Simulation summary

crystal; symmetry; system; theory; volume [Å³ per atom]; expt.
B2 TiRu; -; -2.4% strain applied along the [110] axis; PET-OMat-S (machine-learned potential); 14.5; unstrained TiRu (Pm-3m): volume 14.42 Å³/atom (diffraction)
CuAl; P-6m2; -; rVV10; 13.8; CuAl (C2/m): volume 14.03 Å³/atom (diffraction)
LaAlO3; I4/mcm; -; GGA-PBE; 11.1; LaAlO3 (Pm-3m): volume 11.11 Å³/atom (diffraction)
CdHgAsI; R3m; (0001) in-plane biaxial strain of -3%; GGA-PBE; 35.9; -
ordered In0.25Ga0.75Te0.25Se0.75; P3m1; +2% strain applied along the [11-20] axis; PBE+D3(BJ); 27.3; -
ordered Mg0.2Hg0.8O; R3m; -; GGA-PBE; 17.0; -
rock-salt PbS; -; under 6 GPa; GGA-PBE; 24.6; PbS (Fm-3m) at ambient pressure: volume 26.15 Å³/atom (diffraction)
BaPbZr2O6; P4/mmm; -; GGA-PBE; 14.9; -
Ru3NiCuAl3; Amm2; (001) in-plane biaxial strain of +0.5%; GGA-PBE; 13.2; -
B2 CuZr; -; -; r²SCAN; 17.4; -
ordered Ti0.75Zr0.25O2; Cmmm; -; SevenNet-l3i5 (machine-learned potential); 9.9; -
ordered Cs0.5K0.5Br; P-3m1; -; GGA-PBEsol; 40.6; -
PbZn2Ge2; I4/mmm; -; r²SCAN; 20.3; -
In2AlBi3; P3m1; -; GGA-PBE; 37.5; -
wurtzite AlAs; P63mc; -3.6% strain applied along the [11-20] axis; GFN1-xTB (tight binding); 21.3; unstrained AlAs (F-43m): volume 22.67 Å³/atom (diffraction)
Cs2SnI6; Fm-3m; -; r²SCAN; 46.1; volume 43.67 Å³/atom (293 K, diffraction)
SiWO5; I4mm; -; r²SCAN; 14.6; -
MnSnO3; R3c; (0001) in-plane biaxial strain of -4.5%; GGA-PBE; 11.8; unstrained MnSnO3 (R-3): volume 12.02 Å³/atom (diffraction)
trigonal Se; P3221; +2% biaxial strain in the (11-20) plane; SevenNet-0+D3(BJ) (machine-learned potential); 26.6; unstrained Se (P3221): volume 27.10 Å³/atom (diffraction)
Al2Ge4O11; P-1; +1% strain applied along the [010] axis; r2SCAN+D3(BJ); 13.5; -
GeSb2S2Te2; I-4m2; -; PET-OMat-S (machine-learned potential); 27.1; -
SbAlP2; P-4m2; -; SevenNet-l3i5 (machine-learned potential); 25.1; -
MnNi3; Pm-3m; +0.8% biaxial strain in the (110) plane; MACE-MPA-0 (machine-learned potential); 11.6; unstrained MnNi3 (Pm-3m): volume 11.60 Å³/atom (diffraction)
rock-salt BaTe; Fm-3m; -; PET-MAD-S 1.6+D3(BJ) (machine-learned potential); 42.9; volume 42.62 Å³/atom (diffraction)
CsO3Cl; R3m; (11-20) in-plane biaxial strain of -1.5%; PET-OMat-S (machine-learned potential); 21.0; unstrained CsO3Cl (R3m): volume 19.67 Å³/atom (298 K, diffraction)
GaBNAs; P3m1; -; r2SCAN+rVV10; 14.1; -
zinc-blende GaAs; F-43m; -; PBE+D3(BJ); 23.2; volume 22.59 Å³/atom (diffraction)
Pb3P2As4Cl4; P3m1; -; rev-vdW-DF2; 26.7; -
ZnGaAlO4; R3m; -; PET-OMat-S (machine-learned potential); 10.7; -
MoRu; P-6m2; (0001) in-plane biaxial strain of +2.4%; GGA-PBE; 15.2; -
PbCl2; Fm-3m; -3% strain applied along the [110] axis; GGA-PBE; 29.1; unstrained PbCl2 (Pnma): volume 25.91 Å³/atom (diffraction)
In2GaP2As; Imm2; -; PBEsol+D3; 24.0; -